DFT results

crystal, symmetry, case, method, remark, result, measured
Cl₃V, #15, at 2 GPa, r2SCAN+D3(BJ), -, largest spin moment on one atom 1.908 μB, -
F₆NiRh, #147, -, r²SCAN, -, largest spin moment on one atom 1.684 μB, -
KMn₃O₆, #12, -, LDA+U, -, largest spin moment on one atom 3.379 μB, -
Cd₂FeHgTe₄, #25, -, r²SCAN, -, largest spin moment on one atom 3.426 μB, -
Co₂CuO₅Sr₂, #38, -, HSE, "doubtful: the cells may be in different spin or electronic states, so their differences needn't come from the stated change", largest spin moment on one atom 2.646 μB, -
CoGa₂MgSr, #123, spins ferromagnetic, GGA-PBEsol, -, largest spin moment on one atom 0.000 μB, -
Cu₂MnS₃SeSi, #8, at 7.5 GPa, LDA, -, largest spin moment on one atom 4.016 μB, -
Mn6S4SeTe, Cm, on the lattice of Cd6S4SeTe, BEEF-vdW, -, largest spin moment on one atom 4.475 μB, -
Br₄Mo, #12, +1.6% uniaxial strain along [001], optPBE-vdW, -, largest spin moment on one atom 0.754 μB, -
Mn₂N, #162, spins up-up-down, PBEsol+SOC, -, "largest spin moment on one atom 1.837 μB; largest orbital moment on one atom, in size 0.008 μB; energy relative to the parallel start -19.76 meV per Mn atom", "Mn2N (orthorhombic, Pbcn): ordered moment 1.6 μB (for Mn, 120 K)"
F₆HoKNaRb, #216, -, PBEsol+SOC, -, "largest spin moment on one atom 3.748 μB; largest orbital moment on one atom, in size 3.045 μB", -
CuMnO₂, #2, "+2% biaxial strain in the (001) plane, other dimensions held", SCAN, -, largest spin moment on one atom 3.696 μB, "unstrained CuMnO2 (triclinic low-temperature crednerite (C-1 setting), P-1): ordered moment 3.03 μB (for Mn, 4 K, neutron powder diffraction)"